Hg$_{2}$Cd$_{3}$SeS$_{4}$ (No. 119) / HSEsol / computed minimum direct energy gap 0.95 eV / mass density 6.18 g cm⁻³ / decomposition energy ΔE$_{d}$ (compound minus competing phases) 6 meV/atom
As$_{2}$Te$_{2}$S (No. 166) / DFT-r2SCAN / computed minimum direct energy gap 0.98 eV / bandgap calculated with spin–orbit coupling (SOC) 0.66 eV
In$_{6}$WO$_{12}$ (No. 148) / DFT-HSE06 / computed minimum direct energy gap 3.72 eV / bandgap calculated with spin–orbit coupling (SOC) 3.70 eV
RbCuTe$_{3}$ (No. 14) / DFT-HSE06 / computed minimum direct energy gap 1.42 eV / bandgap calculated with spin–orbit coupling (SOC) 1.24 eV
Cu2HgSnSeS3 (Cm) / r²SCANh / computed minimum direct energy gap 0.54 eV / mass density 5.85 g cm⁻³ / decomposition energy ΔE$_{d}$ (compound minus competing phases) 7 meV/atom
RbLaMo$_{2}$O$_{8}$ (No. 126) / DFT-HSE06 / computed minimum direct energy gap 5.57 eV / mass density 4.50 g cm⁻³ / decomposition energy ΔE$_{d}$ (compound minus competing phases) -16 meV/atom
magnesium orthovanadate (No. 64) / DFT-HSE06 / computed minimum direct energy gap 4.97 eV [experiment: optical gap = 3.85 eV (fundamental absorption boundary, optical absorption)]
Pb2WO5 (C2/m) / DFT-HSE06 / computed minimum direct energy gap 4.24 eV [experiment: Pb2WO5 (C2/c): band gap = 3.4 eV (powder, UV/Vis reflectance edge)]
GaSiSe (R-3m) / DFT-HSE06 / computed minimum direct energy gap 1.59 eV / bandgap calculated with spin–orbit coupling (SOC) 1.57 eV
Ba(NO3)Cl (Pnma) / DFT-HSE06 / computed minimum direct energy gap 4.82 eV
ScSbTe3 (P21/m) / DFT-HSE06 / computed minimum direct energy gap 1.19 eV
Zn2TiO4 (P4322) / DFT-HSE06 / computed minimum direct energy gap 4.18 eV [experiment: Zn2TiO4 (cubic inverse spinel, Fd-3m): optical gap = 3.56 eV (direct Tauc plot, phase assigned within multiphase powder, diffuse reflectance Tauc plot)]
Cu$_{2}$SiTe$_{2}$Se (No. 36) / r²SCANh / computed minimum direct energy gap 1.23 eV / mass density 5.62 g cm⁻³ / decomposition energy ΔE$_{d}$ (compound minus competing phases) 47 meV/atom
Pb3P4O13 (P-1) / DFT-HSE06 / computed minimum direct energy gap 5.49 eV / bandgap calculated with spin–orbit coupling (SOC) 4.99 eV / mass density 5.56 g cm⁻³ / decomposition energy ΔE$_{d}$ (compound minus competing phases) 3 meV/atom
sodium indium tungstate (No. 13) / DFT-HSE06 / computed minimum direct energy gap 4.82 eV
Bi$_{2}$MoO$_{6}$ (No. 12) / DFT-HSE06 / computed minimum direct energy gap 2.79 eV / bandgap calculated with spin–orbit coupling (SOC) 2.48 eV [experiment: Bi2MoO6 (Pca21): optical gap = 2.66 eV (powder, diffuse reflectance Tauc plot)]